Calculated properties

Our DFT code (LDA) gives the (001) surface of Ge-containing Si at a relative As chemical potential of −0.08 eV a surface formation energy of 0.487 J m⁻², a potential for clearing of -0.933 eV, an average surface stress f of 1.93 N/m, a distance in μ from phase coexistence of 0.85 eV and an E$_{seg}$ of -0.0146 eV. r2SCAN gives zirconium iridium silicide (ZrIrSi) in Pnma an E$_{form}$ of -1.20 eV per atom. optB88-vdW predicts that ordered BSe$_{0.5}$S$_{0.5}$ in P3m1 has an interlayer slip barrier per unit area of 0.86 meV/Å² and an interlayer sliding barrier (at the harder gap if there are two) of 1.14 meV/Å². r2SCAN gives CsLi4Pb2Cl13 in P-1 a ρ of 3.37 g/cc, an energy relative to competing phases of 36 meV atom⁻¹ and an atomization energy per atom of 2.96 eV per atom. optB86b-vdW gives Bi2ZrO4Cl2 in I4/mmm a total magnetic moment per atom of 0.00 μB/atom. r2SCAN predicts that ordered Rb$_{0.5}$Na$_{0.5}$MgH$_3$ in P4/mmm has a ρ of 2.16 g/cc and an atomization energy per atom of 2.22 eV per atom. HSE06 gives tetragonal F$_6$KSb in P4$_2$/mcm a calculated E$_g$^dir of 7.72 eV and a calculated energy gap including spin-orbit interaction of 7.72 eV. r2SCAN gives GaSiTe$_4$Tl in I$\bar{4}$ a total magnetic moment per atom of 0.00 μB/atom. r2SCAN gives lanthanum magnesium tin oxide (La$_2$MgSnO$_6$) in R$\bar{3}$ a calculated bandgap of 4.99 eV. a learned potential, which relaxed it where DFT didn't gives zinc hafnium oxide (Zn$_2$HfO$_4$) in Imma a MLIP-optimized volume of 11.70 Å³ per atom, a formation energy from geometry optimization with a machine learning interatomic potential alone of -2.612 eV per atom and an energy above hull after MLIP-only relaxation of 91 meV atom⁻¹. Our DFT code (r2SCAN) predicts that SnS with 10% SnSe, doped with 10^18.55 cm⁻³ Tl, grown at 400 °C with anion share 0.85 has a decimal logarithm of the hole number density per cubic centimetre of 19.68 and a log₁₀(compensating charge density/cm⁻³) of 12.76. r2SCAN gives LiCa intermetallic in Pm$\bar{3}$m a total magnetic moment per atom of 0.00 μB/atom. Measurements on BiI3 (R-3) find a formation enthalpy of -150 kJ/mol, or -0.389 eV/atom (298 K). r2SCAN+rVV10 predicts that rhombohedral BiI$_3$ has an E$_{form}$ of -0.51 eV per atom. RPBE gives a (001) slab of lanthanum antimonide (La$_2$Sb) in I4/mmm (remark: on (001), nearest to La) a RPBE activation energy for NH$_3$ dissociation from the gas phase of 0.72 eV, a DFT-RPBE NH$_3$ dissociation barrier relative to the adsorbed molecule of 1.21 eV, a RPBE energy of the NH$_3$ dissociation transition state relative to the gas-phase molecule and clean surface of 0.72 eV and an E$_{ads}$(dissociated NH$_3$, adjacent fragments, RPBE) of -0.73 eV. r2SCAN+rVV10 gives Pb2InI5 in I4/mcm an E$_{form}$ of -0.66 eV per atom. r2SCAN gives barium iridium boride (BaIrB) in P6$_3$/mmc a total magnetic moment per atom of 0.00 μB/atom. VASP (PBE-MBD) gives the CH$_2$ClI system a molar lattice energy of 44.8 kJ mol⁻¹. a learned potential (on structures that it relaxed and DFT didn't) gives CaOSeZn in P6$_3$mc (ion: Se, by: vacancy, directions: 1) a Se vacancy migration barrier along the lowest-energy path (machine-learning potential) of 1.40 eV. VASP (PBEsol with hybrid band edges) gives zinc-doped GaP with a dopant concentration of 10^18.35 cm⁻³, annealed at 350 °C after growth at 850 °C, an anion share of 0.5 and a hydrogen partial pressure of 10^−3.5 bar a decimal logarithm of the hole number density per cubic centimetre of 18.21, an acceptor ionization energy of 0.0451 eV, a log₁₀(compensating charge density/cm⁻³) of 15.74 and a solute supersaturation Δμ of -0.435 eV. Experiment gives Li2SO4 (P21/c) a volume of 11.70 Å³/atom (diffraction). r2SCAN gives Li2SO4 in I-42m a V/N of 11.4 Å³ per atom. rev-vdW-DF2 predicts that PS$_2$Sc$_2$Tl in P$\bar{3}$m1 has a V/N of 21.4 Å³ per atom. r2SCAN+rVV10 predicts that CsLi2Cl3 in I4/mmm has a self-trapping energy for holes of 1.01 eV and a self-trapped hole level depth of 2.88 eV. VASP (PBEsol, Makov-Payne) gives threefold oxygen vacancy next to the dopant in Ti-doped ZrO$_2$ at Δμ(O) = −4 eV a trap depth of the first electron of 0.966 eV, a structural relaxation energy associated with the first electron of 0.847 eV, a vertical trap depth of the first electron of 1.81 eV, a U (correlation energy) of 0.293 eV and a BE of 0.485 eV. r2SCAN predicts that interstitial H in Ca2YAcNi8 in R3m has a binding energy (BE) of one additional H atom of 0.49 eV and a volume occupied by a single inserted H atom of 4.9 Å^3. Experiment gives ZnPdF6 (R-3) a volume of 12.10 Å³/atom (diffraction). r2SCAN+rVV10 predicts that ZnPdF6 in R-3 has a V/N of 11.7 Å³ per atom. RPBE predicts that a (0001) slab of PtAg$_2$ intermetallic in P$\bar{3}$m1 has an E$_{ads}$(S) from RPBE of -0.04 eV. r2SCAN predicts that an As$_4$S$_4$Se$_2$Ti$_3$(0001) slab in P$\bar{3}$m1 has a vacuum work function of 5.80 eV. r2SCAN gives As$_4$Bi$_3$O$_{16}$Y in P$\bar{4}$ a V/N of 12.4 Å³ per atom. r2SCAN+rVV10 gives Ba2CdCl2F4 in I4/mmm a ρ of 5.10 g/cc, an energy relative to competing phases of 65 meV atom⁻¹ and an atomization energy per atom of 4.58 eV per atom. r2SCAN predicts that thulium copper silicide (TmCuSi) in P$\bar{6}$m2 (no spin) has an E$_{form}$ of -0.69 eV per atom. PBEsol predicts that ⅔ H + ⅓ SH on Si(111) at −1.5% strain has a grafting energy of -0.149 eV per site. r2SCAN gives WGa4 in Im-3m a total magnetic moment per atom of 0.00 μB/atom.